rutile titania, +1.5% equibiaxial strain in (100); LDA; volume: 10.2 A^3/atom [experiment: unstrained TiO2 (P42/mnm): volume = 10.38 Å³/atom (diffraction)]
SrCu2Ga (space group R-3m, #166), -0.5% uniaxial deformation along [0001]; r²SCAN; volume: 20.7 A^3/atom [experiment: unstrained SrCu2Ga (R-3m): volume = 20.96 Å³/atom (diffraction)]